Calculated properties

Within r2SCAN, SrAg$_{2}$Zn$_{5}$ (space group No. 71) is found to have a volume of 19.2 Å³/atom.
Within r2SCAN, NiRh$_{4}$Si$_{2}$ (space group No. 166) is found to have a volume of 13.3 Å³/atom.
InAu₂Pr (space group Fm3̄m) was studied in r2SCAN, where its volume equals 22.6 Å³/atom. When it is measured, the volume is 21.95 Å³/atom (diffraction).
Within r2SCAN+U, Na3Tl3PuBr8 (space group R-3m) is found to have a volume of 33.8 Å³/atom.
TaNi2Rh (space group Amm2) was studied in r2SCAN, where its volume equals 12.9 Å³/atom.
La$_{2}$CuAu$_{4}$Ga$_{3}$ (space group No. 115) was studied in r2SCAN, where its volume equals 20.6 Å³/atom.
Within r2SCAN, Cu$_{2}$U$_{3}$S$_{7}$ (space group No. 173) is found to have a volume of 19.8 Å³/atom.
Within r2SCAN+rVV10, CsLiMgS$_{2}$ (space group No. 12) is found to have a volume of 24.7 Å³/atom.
LaMgGa$_{3}$ (space group No. 63) was studied in r2SCAN, where its volume equals 22.5 Å³/atom.
Within r2SCAN+rVV10, Ba$_{2}$N$_{2}$I (space group No. 15) is found to have a volume of 26.7 Å³/atom.
Rb$_{4}$CuSi$_{2}$O$_{7}$ (space group No. 2) was studied in r2SCAN+U, where its volume equals 18.5 Å³/atom.
Within r2SCAN+rVV10, Rb$_{6}$Au$_{2}$BrCl$_{3}$ (space group No. 12) is found to have a volume of 37.5 Å³/atom.
Within r2SCAN, ScZrAg (space group No. 12) is found to have a volume of 21.2 Å³/atom.
Within r2SCAN, SrRh$_{2}$Si (space group No. 59) is found to have a volume of 19.6 Å³/atom.
MgFe$_{2}$Al$_{9}$ (space group No. 191) was studied in r2SCAN, where its volume equals 16.0 Å³/atom.
Within r2SCAN, Ta$_{2}$NbRh (space group No. 225) is found to have a volume of 16.6 Å³/atom.
Sc$_{2}$PS (space group No. 166) was studied in r2SCAN, where its volume equals 18.3 Å³/atom.
Cs$_{3}$ErY$_{2}$S$_{6}$ (space group No. 12) was studied in r2SCAN+rVV10, where its volume equals 28.4 Å³/atom.
Within r2SCAN+rVV10, In$_{3}$Sb$_{2}$ (space group No. 164) is found to have a volume of 30.3 Å³/atom.
Within r2SCAN, Ca$_{2}$AgZn$_{6}$ (space group No. 225) is found to have a volume of 19.6 Å³/atom.
TlCu2ICl2 (space group P21/m) was studied in r2SCAN+rVV10, where its volume equals 24.5 Å³/atom.
Within r2SCAN, V$_{4}$Fe$_{5}$Ga (space group No. 123) is found to have a volume of 12.4 Å³/atom.
Sr$_{3}$TcN$_{3}$ (space group No. 148) was studied in r2SCAN, where its volume equals 19.0 Å³/atom.
Within r2SCAN+rVV10, RbSnBr$_{2}$F (space group No. 11) is found to have a volume of 28.2 Å³/atom.